GW (G0W0@PBEsol) gives bismite (bismuth oxide) ((001) biaxial strain, ε_∥ = +1.6%, ε_⊥ = 0) a calculated direct gap E_g,dir of 3.398 eV. Experiment gives unstrained Bi2O3 (β, tetragonal, P-421c) a band gap of 2.58 eV.
DFT-HSE06 gives BaLa (space group P6̄m2) (cell parameters taken from BaSr) a N(E) within ~0.2 eV of E_F of 2.191 states/eV per atom and a Fermi velocity averaged over the Fermi surface of 1.994 10⁵ m/s.
MACE-MPA-0 (machine-learned potential) gives Hg₄SnSe₅ (space group I4/mmm) a heat of formation of -0.16 eV per atom.
WC predicts that Mg2CdZnSe4 (space group Amm2) has a calculated direct gap E_g,dir of 1.363 eV.
PBEsol+DMFT predicts that Sc2MnNbO7 (space group Cm) has a maximum long-time d-shell magnetic moment in the paramagnetic phase of 3.832 μ_B and a largest instantaneous d-shell moment m_inst of 3.920 μ_B.
HISS gives PtCu (space group Pm3̄m) a cell volume per atom of 13.4 Å³ per atom.
r2SCAN+SOC gives SrCdZn₂In (space group Imm2) a heat of formation of -0.29 eV per atom.
LDA+U gives europium dicarbide (space group I4/mmm) a N(E) within ~0.2 eV of E_F of 0.607 states/eV per atom, a Fermi velocity averaged over the Fermi surface of 1.863 10⁵ m/s, a spin polarisation in the vicinity of the Fermi level of 83.97 % and a maximum local spin moment of 6.547 μ_B.
DFT (LDA) predicts that Mg₂Sc₃AlO₈ (space group R3̄m) (remark: doubtful: it includes the strain energy of another functional's geometry) has a heat of formation of -3.63 eV per atom.
r2SCAN+D3(BJ) gives selenium disulfide (space group C2) an a-axis length of 7.702 Å, a c of 4.595 Å, a crystal density of 3.098 g/cm³, a mean NN distance of 2.109 Å, a lattice angle β of the conventional cell of 91.16 deg and a distance from selenium to the closest atom in its first coordination shell of 2.234 Å.
DFT-PBEsol gives RuW₂N₃ (space group Cm) a bulk modulus K of 317 GPa.
PET-OMat-S (machine-learned potential) gives Pd₅Ge (space group C2/m) (remark: without LO-TO splitting) a top zone-centre optical mode of 232 cm-1.
DFT-HSE06 predicts that Mg3Pt2AuGa3 (space group P-62m) has a calculated electronic band gap of 0.00 eV.
DFT-HSE06 predicts that Sr4Sb2O (space group I4mm) has a calculated electronic band gap of 1.55 eV.
DFT-r2SCAN gives MgBeSn2P2As2 (space group P1) (+2% biaxial strain in the (001) plane) a cell volume per atom of 24.0 Å³ per atom.
DFT-r2SCAN predicts that PbZnSSe (space group P6₃mc) has a calculated electronic band gap of 1.39 eV.
DFT-HSE06 gives ZrVAg (space group P4/nmm) (external pressure of 7.5 GPa) a calculated electronic band gap of 0.00 eV.
DFT-r2SCAN gives PtSbSe (space group Pmn2₁) a heat of formation of -0.45 eV per atom.
DFT (LDA) gives Sc₂GeS₄ (space group C2/m) a calculated electronic band gap of 0.40 eV.
DFT-PBEsol gives yttrium oxyorthogermanate (space group Cmc2₁) (remark: without LO-TO splitting) a top zone-centre optical mode of 813 cm-1.
evGW0@r2SCAN gives GaAl₃N₄ (space group P4̄3m) a calculated electronic band gap of 5.11 eV. In experiments on Al0.75Ga0.25N (alloy, wurtzite, P63mc), the band gap is 5.25 eV (film, 300 K, deep-UV photoluminescence).
OFR2 gives NaMgLaAg (space group F4̄3m) a cell volume per atom of 25.9 Å³ per atom.
MACE-MPA-0 (machine-learned potential) gives HfIr₂Ga (space group I4/mmm) a cell volume per atom of 15.7 Å³ per atom.
PET-MAD-S 1.6+D3(BJ) (machine-learned potential) predicts that Fr₂SeS₂ (space group Cmc2₁) has a cell volume per atom of 36.5 Å³ per atom.